[SevenNet-l3i5 (machine-learned potential)] BaFeCoP2 (C2): formation enthalpy = -0.9 eV/atom
[PET-OMat-S (machine-learned potential)] Nd2MnReSn2 (P-4m2): formation enthalpy = -0.2 eV/atom
[r2SCAN meta-GGA] ZrTaNbSb (I4/mmm): formation enthalpy = -0.3 eV/atom
[DFT-LDA] AmSb (R-3m): formation enthalpy = -0.8 eV/atom
[OFR2] TiFeB2 (P21/c) (remark: doubtful: it includes the strain energy of another functional's geometry): formation enthalpy = -0.6 eV/atom
[r2SCAN+rVV10] SnS (Pmn21): formation enthalpy = -0.5 eV/atom [measured: SnS (Pnma): formation enthalpy -0.518 eV/atom (298 K)]
[PBE+U] Li6FeO4 (P1): formation enthalpy = -1.9 eV/atom
[PET-OMat-S (machine-learned potential)] Au2CuIn2 (C2/m) (remark: doubtful: it relaxed to a cell whose proportions differ from the given one's by over 8%): formation enthalpy = 0.0 eV/atom
[MACE-MPA-0 (machine-learned potential)] Ta3V2Mo4 (P-3m1): formation enthalpy = -0.1 eV/atom
[DFT-LDA] La3In3Se2S4 (P1) (remark: doubtful: it includes the strain energy of another functional's geometry): formation enthalpy = -1.4 eV/atom
[r2SCAN meta-GGA] PdSnSe4 (C2/m), started as P-1 (remark: doubtful: it includes the strain energy of another functional's geometry): formation enthalpy = -0.4 eV/atom
[r2SCAN meta-GGA] CaO (Pm-3m): formation enthalpy = -2.7 eV/atom [measured: CaO (cubic, Fm-3m): formation enthalpy -634.9 kJ/mol (298 K)]
[r2SCAN+D3(BJ)] C2H4P4 (Cc): formation enthalpy = 0.1 eV/atom
[r2SCAN meta-GGA] Ti2GaC (R3m): formation enthalpy = -0.9 eV/atom
[r2SCAN+rVV10] SrCoF6 (R-3m): formation enthalpy = -2.8 eV/atom
[PET-OMat-S (machine-learned potential)] Pd2AuSn (P4/mmm): formation enthalpy = -0.4 eV/atom
[DFT (PBEsol)] SrSbO3 (C2/m): formation enthalpy = -2.1 eV/atom
[vdW-DF-cx] ordered Zr0.25Hf0.75Si0.75Ge0.25 (Pm): formation enthalpy = -0.8 eV/atom
[MACE-MPA-0 (machine-learned potential)] Nb2WRe5 (Imm2): formation enthalpy = 0.0 eV/atom
[SCAN+rVV10] KAuCl4 (C2/c) (remark: doubtful: it includes the strain energy of another functional's geometry): formation enthalpy = -1.2 eV/atom [measured: KAuCl4 (P21/c): formation enthalpy -609 kJ/mol (isoperibol solution calorimetry)]
[DFT-LDA] Al6MoO12 (R-3) (remark: doubtful: it includes the strain energy of another functional's geometry): formation enthalpy = -3.1 eV/atom
[DFT-LDA] NiCu5 (P2/m) (remark: doubtful: it includes the strain energy of another functional's geometry): formation enthalpy = 0.0 eV/atom
[RPA@PBEsol] CoNi3 (I4/mmm) (remark: doubtful: it includes the strain energy of another functional's geometry): formation enthalpy = 0.0 eV/atom
[DFT (PBEsol)] Ru3Cu7 (Cm): formation enthalpy = 0.2 eV/atom
[r2SCAN meta-GGA] ordered SrZr0.5Ti0.5O3 (P4mm) (remark: doubtful: it includes the strain energy of another functional's geometry): formation enthalpy = -3.5 eV/atom
[r2SCAN meta-GGA] Mg4CuZnGa2 (R-3m): formation enthalpy = -0.1 eV/atom
[DFT-LDA] antiperovskite Ba3SnO (Pm-3m): formation enthalpy = -1.6 eV/atom
[r2SCAN meta-GGA] Sn8GePb7 (P-4): formation enthalpy = 0.1 eV/atom
[rMS-RPBEl] Ba3Sc2HfO9 (P-3m1) (remark: doubtful: it includes the strain energy of another functional's geometry): formation enthalpy = -2.9 eV/atom
[SevenNet-l3i5 (machine-learned potential)] CuSnGeO5 (C2/c): formation enthalpy = -1.3 eV/atom
[PET-OMat-S (machine-learned potential)] NbRh6Ga (P4/mmm): formation enthalpy = -0.4 eV/atom
[MACE-MPA-0 (machine-learned potential)] Mg2LaBiO6 (R3): formation enthalpy = -2.4 eV/atom